- InAlO<sub>3</sub> [P6<sub>3</sub>/mmc], (10-10) surface, 8.5 Å film: DFT (PBEsol) electron affinity 4.4 eV
- Ca<sub>2</sub>MgP<sub>2</sub>O<sub>8</sub> [R-3m]: revTPSS (remark: doubtful) hole mass (harmonic mean over directions) 3.377 m_e
- SnSSe, fluorine-on-sulfur substitution in a sheet, 8.33% F: DFT (LDA) height between the outermost atoms 3.124 Å, mean distance from the doped site to its 3 nearest neighbours 2.384 Å, change in area per atom -0.180 %
- monoclinic zinc tungstate, (001) surface, 5.0 Å film: DFT (PBEsol) ionization potential 7.7 eV
- antimony trisulfide [R-3m], under -0.5% of biaxial strain in the (0001) plane: HSE06@PBE calculated widest gap near the Fermi level 0.714 eV, calculated gap between filled and empty levels 0.714 eV [expt.: unstrained Sb2S3 (orthorhombic): band gap = 1.7 eV (0 K, approximate)]
- 2H-tin disulfide [P-3m1], atomically thin sheet, 5 layers: PBE+D3(BJ) ionization potential 6.6 eV [expt.: SnS2 (P-3m1): ionisation energy = 6.44 eV (single crystal, 300 K, slight surface contamination, possible band bending, XPS)]
- Co<sub>3</sub>NiCu<sub>2</sub> [C2/m], (100) surface, 8.3 Å film: DFT (LDA) surface energy 2.7 J/m²
- Ge2SSe [Pmc21], sheet, 2 layers: DFT (LDA) calculated band gap 1.2 eV [expt.: bulk Ge2SSe (alloy, Pnma): band gap = 1.28 eV (optical absorption)]
- TaNb<sub>2</sub>N<sub>3</sub> [Cm], hafnium-on-niobium substitution (site 1 of 4), 1 in 12: DFT (r2SCAN) substitution energy -0.3 eV
- 3R-MoS2 [R3m], sheet, 2 layers: DFT (LDA) cleavage energy 0.2 J/m²
- α-quartz germanium dioxide [P3<sub>1</sub>21], (0001) surface, 5.6 Å film: HSE06@PBE ionization potential 9.3 eV
- ordered W<sub>0.5</sub>Mo<sub>0.5</sub>O<sub>2</sub> [Cm], atomically thin sheet, 1 layer: DFT (r2SCAN) ionization potential 6.9 eV
- ordered Rb<sub>0.5</sub>K<sub>0.5</sub>Cl [P4/mmm], copper-on-potassium substitution, 1 in 8: PBE+D3(BJ) (remark: doubtful: it includes the strain energy of another functional's geometry) substitution energy 4.1 eV
- CaAg [Cmcm], (001) surface, 18.3 Å film: MACE-MPA-0 (machine-learned potential) surface energy 0.6 J/m²
- cotunnite-type barium chloride, (010) surface, 4.7 Å film: PET-MAD-S 1.6 (machine-learned potential) surface energy 0.2 J/m²
- ordered In<sub>0.5</sub>Ga<sub>0.5</sub>Se, neutral vacant gallium site in a sheet, 48-atom cell: DFT (LDA) (remark: doubtful: the moment doesn't fit the electron count, so bands are partly filled on this k-mesh) net spin moment of the cell 0.549 μB, largest spin moment on one atom 0.122 μB
- Heusler NbRu<sub>2</sub>Al, (110) surface, 6.4 Å film: vdW-DF-cx calculated band gap 0.0 eV
- RuIr [P-6m2], (11-20) surface, 6.8 Å film: DFT (PBE) surface energy 3.2 J/m²
- CoNiGeSi [P4mm], (110) surface, 8.9 Å film: DFT (LDA) density of states within about 0.2 eV of the Fermi level 0.590 states/eV per atom
- rock-salt indium phosphide: DFT (PBEsol) lattice constant a 5.456 Å
- WMoCuAl5 [P4/mmm], Ge substituting for Al (next to 6 Al, 2 Cu, 2 Mo and 2 W), 5% Ge: DFT (PBEsol) lattice constant a 3.759 Å, lattice constant c 8.158 Å, mean distance from the doped site to its 12 nearest neighbours 2.752 Å, change in volume per atom -0.042 %
- ordered Sn<sub>0.5</sub>Si<sub>0.5</sub>O<sub>2</sub> [P-42<sub>1</sub>m], neutral tin-on-silicon antisite, 24-atom cell, from the pure elements: DFT (PBEsol) (remark: doubtful) defect formation energy 3.6 eV
- low cristobalite (silica), (100) surface, 7.6 Å film: revTPSS ionization potential 8.0 eV [expt.: SiO2 (amorphous): ionisation energy = 9.4 eV]
- CaV<sub>2</sub>As<sub>2</sub> [P-3m1], (11-20) surface, 3.9 Å film: DFT (PBE) ionization potential 4.1 eV
- SnGeO4 [Cmmm], (100) surface, 9.8 Å film: DFT (LDA) (remark: doubtful: it includes the strain energy of another functional's geometry) surface energy 1.4 J/m²
- Zr<sub>3</sub>Si<sub>2</sub>, (100)-oriented film, about 11 Å thick, with Ga for the outermost Si: WC density of states within about 0.2 eV of the Fermi level 1.048 states/eV per atom
- B1 magnesium oxide, (001) surface, 10.5 Å film: DFT (PBEsol) ionization potential 5.3 eV [expt.: MgO (Fm-3m): ionisation energy = 9.1 eV (UPS)]
- aluminum selenide [Cc], (010) surface, 10.0 Å film: DFT (PBEsol) electron affinity 4.1 eV
- LaCuOSe [P4/nmm]: PBE+D3 volume 18 Å³ per atom [expt.: volume = 18.19 Å³/atom (diffraction)]
- In4Ga2As2PSb3 [C2]: WC (remark: doubtful: it includes the strain energy of another functional's geometry) energy of formation -0.1 eV per atom
- Th2S3-type titanium(III) oxide, (001) surface, 16.4 Å film: DFT (PBEsol) (remark: doubtful: it includes the strain energy of another functional's geometry) surface energy 2.0 J/m²
- MnCo<sub>4</sub>Ni<sub>3</sub> [P-4m2]: SevenNet-l3i5 (machine-learned potential) elastic constant C44 148.3 GPa, Poisson's ratio (Hill average) 0.267